Calculated properties

| Formula | Symmetry | Case | Theory | Volume [Å³/atom] | measured |
|---|---|---|---|---|---|
| ordered Hf0.2Ti0.8N | I4/m, #87 | +3% uniaxial strain along [001] | GFN1-xTB (tight binding) | 9.4 | - |
| α-OSn | P4/nmm, #129 | -1.5% biaxial strain in the (001) plane | DFT-LDA | 16.3 | unstrained OSn (P4/nmm): volume = 17.48 Å³/atom (diffraction) |